Simulation summary

Within r2SCAN+D3(BJ), In2MgO6Zn2 in R3m is found to have a calculated band gap of 1.57 eV.

IrRhW2 in P4/mmm was studied in PET-OMat-S (machine-learned potential), where its volume equals 15.1 Å³/atom.

Within DFT-r2SCAN, CuNbTaW in P4mm is found to have a formation energy of 0.05 eV/atom.

AsSrZn in C2/m was studied in r2SCAN+SOC, where its formation energy equals -0.91 eV/atom.

H4Li4OS3 in Pm was studied in DFT-r2SCAN, where its mean electron effective mass equals 0.88 m_e.

Within r2SCAN0, zircon-type HfO4Si (-2% biaxial strain parallel to (110)) is found to have a calculated band gap of 8.51 eV. Experimentally, unstrained HfO4Si (amorphous) has a band gap of 6.0 eV.

Within DFT-HSE06, Ba2H2Se in P-3m1 (8 GPa) is found to have a calculated smallest direct gap of 2.861 eV.

RuCuGaAl in F-43m (on the lattice of RuPdGaAl) was studied in optB88-vdW, where its calculated band gap equals 0.00 eV.

Within r2SCAN+rVV10, SnTe in P3m1 is found to have a volume of 35.6 Å³/atom. Experimentally, SnTe (Fm-3m) has a volume of 31.55 Å³/atom (diffraction).

Pb5CdS5Se in P3m1 (-1% uniaxial strain along [0001]) was studied in DFT-HSE06, where its calculated band gap equals 0.94 eV.

Al3W in P4/mmm was studied in DFT (LDA), where its volume equals 15.2 Å³/atom.

Within MACE-MPA-0 (machine-learned potential), MoTiZr in I4mm is found to have a shear modulus (Hill average) of 29.39 GPa, a Young's modulus (Hill average) of 81.31 GPa, an elastic constant C11 of 197.0 GPa, an elastic constant C12 of 75.03 GPa, an elastic constant C13 of 86.98 GPa and an elastic constant C33 of 156.5 GPa.

Within DFT-HSE06, V3PdCu in Fmm2 is found to have a calculated band gap of 0.00 eV.

Cd3Hg2Se5 in I-4m2 (uniaxial [100] strain of -2%) was studied in DFT (LDA), where its energy relative to the unstrained cell equals 1.588 meV/atom and its uniaxial stress, positive in tension equals -0.915 GPa.

Al3GaN2P2 in Cmm2 was studied in DFT-r2SCAN (remark: without LO-TO splitting), where its highest zone-center phonon frequency equals 552 cm-1.

Co4Ti3Mn in Im-3m was studied in r2SCAN+rVV10, where its net magnetic moment equals 0.84 μB/atom.